{"formula": "MgLaCa", "sg": "P4/nmm", "xc": "DFT-r2SCAN", "mean atomic volume [Å3/atom]": 34.4}
{"formula": "C9H10BrIO", "sg": "P-1", "xc": "r²SCAN+rVV10", "mean atomic volume [Å3/atom]": 11.5, "measured": "volume = 12.00 Å³/atom (203 K, diffraction)"}
{"formula": "Pt2La6C", "sg": "P21/c", "xc": "DFT-r2SCAN", "mean atomic volume [Å3/atom]": 29.1}
{"formula": "InCeKSe3", "sg": "P21/m", "xc": "r²SCAN+rVV10", "mean atomic volume [Å3/atom]": 30.7}
{"formula": "SmPd2Al3", "sg": "P6/mmm", "xc": "DFT-r2SCAN", "mean atomic volume [Å3/atom]": 17.8, "measured": "volume = 17.76 Å³/atom (diffraction)"}
{"formula": "ZrMg7", "sg": "Fm-3m", "xc": "DFT-r2SCAN", "mean atomic volume [Å3/atom]": 22.6}
{"formula": "Mg11Ba", "sg": "I41/amd", "xc": "DFT-r2SCAN", "mean atomic volume [Å3/atom]": 26.0}
{"formula": "ordered RbI0.5Br1.5", "sg": "P42/nmc", "xc": "r²SCAN+rVV10", "mean atomic volume [Å3/atom]": 41.7}
{"formula": "TaKSiO5", "sg": "C2/c", "xc": "DFT-r2SCAN", "mean atomic volume [Å3/atom]": 13.0}
{"formula": "GaScLa2", "sg": "P21/m", "xc": "DFT-r2SCAN", "mean atomic volume [Å3/atom]": 27.7}
{"formula": "AlZnNi4Zr2", "sg": "P-3m1", "xc": "DFT-r2SCAN", "mean atomic volume [Å3/atom]": 14.4}
{"formula": "UCdNa4O6", "sg": "C2/m", "xc": "DFT-r2SCAN", "mean atomic volume [Å3/atom]": 12.9}
{"formula": "Ga2AgMg2", "sg": "C2/m", "xc": "DFT-r2SCAN", "mean atomic volume [Å3/atom]": 18.8}
{"formula": "Eu2MgNpO6", "sg": "C2/m", "xc": "r²SCAN+U", "mean atomic volume [Å3/atom]": 13.6}
{"formula": "TiCr3La3BaO12", "sg": "P2/c", "xc": "r²SCAN+U", "mean atomic volume [Å3/atom]": 12.0}
{"formula": "Cu2BaSbAs", "sg": "P4/nmm", "xc": "DFT-r2SCAN", "mean atomic volume [Å3/atom]": 21.8}
{"formula": "BiCa3P", "sg": "Pmmn", "xc": "r²SCAN+rVV10", "mean atomic volume [Å3/atom]": 29.2}
{"formula": "La2Ir4InSb3", "sg": "P-4m2", "xc": "DFT-r2SCAN", "mean atomic volume [Å3/atom]": 21.7}
{"formula": "TcRb2I6", "sg": "Fm-3m", "xc": "r²SCAN+rVV10", "mean atomic volume [Å3/atom]": 39.6}
{"formula": "UPtTlSe3", "sg": "Cmcm", "xc": "r²SCAN+rVV10", "mean atomic volume [Å3/atom]": 25.1}
{"formula": "Re3Nb2Hf", "sg": "P4/mmm", "xc": "DFT-r2SCAN", "mean atomic volume [Å3/atom]": 16.6}
{"formula": "CoOHCl", "sg": "P63mc", "xc": "r²SCAN+U+rVV10", "mean atomic volume [Å3/atom]": 12.3}
{"formula": "Lu6Ba4O13", "sg": "Iba2", "xc": "DFT-r2SCAN", "mean atomic volume [Å3/atom]": 16.6}
{"formula": "Ni4La3Ca3", "sg": "Amm2", "xc": "DFT-r2SCAN", "mean atomic volume [Å3/atom]": 24.9}
{"formula": "CaSeO3·6H2O", "sg": "R3", "xc": "r²SCAN+rVV10", "mean atomic volume [Å3/atom]": 9.5}
{"formula": "Ru2NbTi", "sg": "Fm-3m", "xc": "DFT-r2SCAN", "mean atomic volume [Å3/atom]": 15.1}
{"formula": "Fe3V4Ti2C3", "sg": "C2/c", "xc": "DFT-r2SCAN", "mean atomic volume [Å3/atom]": 11.6}
{"formula": "Nb12In3Sn", "sg": "Pmmm", "xc": "DFT-r2SCAN", "mean atomic volume [Å3/atom]": 18.7}
{"formula": "NiCu6GeS8", "sg": "F-43m", "xc": "DFT-r2SCAN", "mean atomic volume [Å3/atom]": 17.5}
{"formula": "CoNi3P2", "sg": "Ibam", "xc": "DFT-r2SCAN", "mean atomic volume [Å3/atom]": 11.1}
{"formula": "PdRhB", "sg": "Fdd2", "xc": "DFT-r2SCAN", "mean atomic volume [Å3/atom]": 12.1}
{"formula": "AgCs2F5", "sg": "P4/mmm", "xc": "DFT-r2SCAN", "mean atomic volume [Å3/atom]": 22.4}